Computed values

* perovskite-type LaRh3B, pressurized to 4 GPa: PET-OMat-S (machine-learned potential) volume per atom 15.3 Å3/atom [measured: LaRh3B (Pm-3m) at ambient pressure: volume = 15.42 Å³/atom (diffraction)]
* ZrSiO4 (zirconium silicate) [I41md]: DFT-PBE (remark: doubtful: it includes the strain energy of another functional's geometry) ΔH_f -2.77 eV/atom [measured: ZrSiO4 (zircon, I41/amd): formation enthalpy = -2034.2 kJ/mol (298.15 K)]
* ZnSiP2 [I-42d], on the lattice of ZnGeP2: DFT-PBE Debye temperature (elastic) 482.2 K [measured: unstrained ZnSiP2 (chalcopyrite, I-42d): Debye temperature = 445 K (calorimetric, 0 K value, low-temperature specific heat)]
* In7GaPSb7 [Cm]: PET-OMat-S (machine-learned potential) volume per atom 34.2 Å3/atom
* GeSi3 [Pmn21], +1.5% biaxial strain in the (010) plane: DFT-PBEsol volume per atom 21.1 Å3/atom
* CSn5 [P3m1]: AM05+SOC electronic DOS in a window of about ±0.2 eV centered on the Fermi energy 0.286 states/eV per atom
* HfSSe [P-6m2]: PET-OMat-S (machine-learned potential) (remark: doubtful: it includes the strain energy of another functional's geometry) ΔH_f -1.24 eV/atom
* Co2NiAs [I-4]: DFT-PBE ΔH_f -0.07 eV/atom
* Al2SbAs [P-4m2]: DFT (r2SCAN) (remark: without LO-TO splitting) maximum zone-center phonon frequency (no LO-TO splitting) 366 cm^-1
* β-tin silicon: DFT (LDA) electronic DOS in a window of about ±0.2 eV centered on the Fermi energy 0.352 states/eV per atom, average Fermi velocity 12.75 10⁵ m/s, relative energy vs. the R-3 polymorph 117.0 meV atom⁻¹
* Pb2SSe, sheet, +0.5% biaxial strain in its plane: hybrid DFT (HSE06) calculated minimum direct energy gap 1.844 eV
* VS2 (vanadium disulfide), 2D sheet: DFT-PBE (remark: doubtful) electronic DOS in a window of about ±0.2 eV centered on the Fermi energy 0.671 states/eV per atom, highest spin magnetic moment among all atomic sites 0.293 Bohr magnetons
* WTiSi [Cmcm]: DFT (LDA) electronic DOS in a window of about ±0.2 eV centered on the Fermi energy 0.762 states/eV per atom
* tetragonal SRO [I4/mcm]: LAK electronic DOS in a window of about ±0.2 eV centered on the Fermi energy 0.238 states/eV per atom, spin polarization near the Fermi level -90.38 %, highest spin magnetic moment among all atomic sites 1.444 Bohr magnetons [measured: SrRuO3 (Pnma): ordered moment = 1.4 μB (for Ru, at a low temperature, by neutron diffraction, on a powder)]
* ScAlN2 [R3m], (10-10) biaxial strain, ε = -0.75%: DFT-PBEsol (remark: doubtful) m_h* (harmonic average over directions) 2.125 m_0
* Hf3ZrO8 [C2/m], (001) biaxial strain, ε = -3%: LAK (remark: doubtful) m_e* 0.83 m_0